PS₃Zn (space group R3̄), substitutional selenium on the sulfur site (SeS), site fraction 1/24 | r2SCAN+D4 | calculated widest gap near the Fermi level 2.562 eV | calculated gap between filled and empty levels 2.562 eV; vs expt.: undoped PS3Zn (C2/m): band gap = 3.3 eV (optical absorption)
La₂STe₂ (space group Cmc2₁), substitutional bismuth on the tellurium site (BiTe) (10-fold site), site fraction 1/12 | hybrid DFT (HSE06) | calculated widest gap near the Fermi level 0.976 eV | calculated gap between filled and empty levels 0.976 eV | net spin moment of the cell 1 μB | largest spin moment on one atom 0.431 μB
Mg2TiSiN4 (space group Pmn21), As substituting for N (site 1 of 3), 1 in 16 | DD-RSH-CAM | calculated widest gap near the Fermi level 2.956 eV | calculated gap between filled and empty levels 2.956 eV
C₂N₄Si (space group Pn3̄m) | hybrid DFT (HSE06) | calculated widest gap near the Fermi level 5.586 eV | calculated gap between filled and empty levels 5.586 eV
famatinite-type In₀.₂₅Ga₀.₇₅N, neutral gallium antisite on the indium site (GaIn), 32 atoms per supercell | hybrid DFT (HSE06) | calculated widest gap near the Fermi level 2.224 eV | calculated gap between filled and empty levels 2.224 eV; vs expt.: In0.25Ga0.75N (alloy, wurtzite, P63mc): band gap = 2.71 eV (film, spectroscopic ellipsometry)
AsInS₃, substitutional phosphorus on the arsenic site (PAs) in a sheet, site fraction 1/4 | DFT (r2SCAN) | calculated widest gap near the Fermi level 1.048 eV | calculated gap between filled and empty levels 1.048 eV
n = 3 Ruddlesden–Popper O₁₀Sr₄Ti₃ | hybrid DFT (HSE06) | calculated widest gap near the Fermi level 3.304 eV | calculated gap between filled and empty levels 3.304 eV; vs expt.: O10Sr4Ti3 (I4/mmm): band gap = 3.39 eV (film, 49.3 nm, in the basal plane, ellipsometry and reflectivity)
AlInLi₂Se₄ (space group I4̄2m), substitutional lead on the indium site (PbIn), site fraction 1/4 | hybrid DFT (HSE06) (remark: doubtful) | calculated widest gap near the Fermi level 0.371 eV | net spin moment of the cell 0.500 μB | largest spin moment on one atom 0.067 μB
ordered GaP₀.₆Sb₀.₄ (space group Imm2) | DFT (r2SCAN) | calculated widest gap near the Fermi level 0.573 eV | calculated gap between filled and empty levels 0.573 eV
CdS₅SeZn₅ (space group Cm), neutral vacancy on the zinc sublattice (VZn) (site 1 of 5), 36 atoms per supercell | hybrid DFT (HSE06) | calculated widest gap near the Fermi level 2.566 eV | calculated gap between filled and empty levels 0.000 eV
Ga3Al3P4As2 (space group Cm), neutral P-on-Al antisite (next to 1 As and 3 P), 36-atom cell | DFT (LDA) | calculated widest gap near the Fermi level 0.296 eV | calculated gap between filled and empty levels 0.296 eV
InO₈V₂Y (space group I4̄m2) | DFT (r2SCAN) | calculated widest gap near the Fermi level 3.066 eV | calculated gap between filled and empty levels 3.066 eV
chalcopyrite zinc silicon diarsenide (space group I4̄2d), substitutional antimony on the arsenic site (SbAs), site fraction 1/16 | DSH | calculated widest gap near the Fermi level 1.728 eV | calculated gap between filled and empty levels 1.728 eV; vs expt.: undoped ZnSiAs2 (I-42d): band gap = 1.7 eV
Bi₂Ge₃O₉ (space group P6₃/m), substitutional arsenic on the bismuth site (AsBi), site fraction 1/4 | LDA+U | calculated widest gap near the Fermi level 3.258 eV | calculated gap between filled and empty levels 3.258 eV
O₄RhScZn (space group Imma) | hybrid DFT (HSE06) | calculated widest gap near the Fermi level 2.641 eV | calculated gap between filled and empty levels 2.641 eV
CuO₈P₂Zn₂ (space group P1̄) | r2SCAN+D4 | calculated widest gap near the Fermi level 2.252 eV | calculated gap between filled and empty levels 1.676 eV
GaIn₅Se₅Te (space group P3m1) | HISS | calculated widest gap near the Fermi level 1.177 eV | calculated gap between filled and empty levels 1.177 eV
MgI2 (space group P3m1), Se substituting for I (site 3 of 6), 1 in 24 | HSE06+D3(BJ) | calculated widest gap near the Fermi level 2.810 eV | calculated gap between filled and empty levels 1.254 eV | net spin moment of the cell 1 μB | largest spin moment on one atom 0.578 μB
cordierite (Al₄Mg₂O₁₈Si₅), neutral vacancy on the aluminum sublattice (VAl) (site 2 of 2), 58 atoms per supercell | DFT-PBEsol | calculated widest gap near the Fermi level 4.204 eV | calculated gap between filled and empty levels 0.109 eV
BrCl₂Cs₃ (space group P3̄m1) | hybrid DFT (HSE06) | calculated widest gap near the Fermi level 5.683 eV | calculated gap between filled and empty levels 5.683 eV
BaCaLi₂P₂ (space group P3̄m1) | hybrid DFT (HSE06) | calculated widest gap near the Fermi level 1.360 eV | calculated gap between filled and empty levels 1.360 eV
BrClFrH (space group Pm) | PBE0-1/3 | calculated widest gap near the Fermi level 6.752 eV | calculated gap between filled and empty levels 6.752 eV
MgCdZn2Se4 (space group P3m1), neutral Cd-on-Mg antisite, 32-atom cell | r2SCAN+D3(BJ) | calculated widest gap near the Fermi level 1.614 eV | calculated gap between filled and empty levels 1.614 eV
Ga5Al3As4Sb4 (space group Cm), neutral Al vacancy (site 3 of 3), 32-atom cell | hybrid DFT (HSE06) | calculated widest gap near the Fermi level 0.446 eV | calculated gap between filled and empty levels 0.000 eV
CdSe (space group Fm-3m), Lu substituting for Cd, 1 in 16 | hybrid DFT (HSE06) | calculated widest gap near the Fermi level 0.347 eV | calculated gap between filled and empty levels 0.000 eV; vs expt.: undoped CdSe (wurtzite, P63mc): band gap = 1.73 eV
GeHf₃O₈ (space group P2/m), substitutional yttrium on the hafnium site (YHf) (site 1 of 2), site fraction 1/6 | hybrid DFT (HSE06) | calculated widest gap near the Fermi level 2.346 eV | calculated gap between filled and empty levels 2.020 eV | net spin moment of the cell 1 μB | largest spin moment on one atom 0.850 μB
In3AlAs4 (space group Cm), Fe substituting for Al (site 2 of 2), 1 in 6 | hybrid DFT (HSE06) (remark: doubtful: the result may have an error that comes from the set-up or the analysis) | calculated widest gap near the Fermi level 0.611 eV | calculated gap between filled and empty levels 0.611 eV
FrAg2CuSe2 (space group C2/m), Pb substituting for Ag, 1 in 8 | DD-r2SCANH (remark: doubtful) | calculated widest gap near the Fermi level 1.408 eV
PbS₂Sn (space group P3m1), substitutional gold on the lead site (AuPb), site fraction 1/9 | HLE17 | calculated widest gap near the Fermi level 0.798 eV | calculated gap between filled and empty levels 0.000 eV; vs expt.: undoped PbS2Sn (Pnma): optical gap = 1.05 eV
BaPb₂S₃ (space group P3̄m1) | r2SCAN+rVV10 | calculated widest gap near the Fermi level 1.489 eV | calculated gap between filled and empty levels 1.489 eV
Mg₂S₅SeZn₄ (space group Cm), neutral vacancy on the sulfur sublattice (VS) (site 3 of 5), 36 atoms per supercell | r2SCAN+D3(BJ)-ATM | calculated widest gap near the Fermi level 2.705 eV | calculated gap between filled and empty levels 2.705 eV
Ga₂In₄Se₃Te₃ (space group Cm), substitutional antimony on the tellurium site (SbTe) (next to 2 Ga and 1 In), site fraction 1/9 | HSE06+D3(BJ) | calculated widest gap near the Fermi level 0.601 eV | calculated gap between filled and empty levels 0.000 eV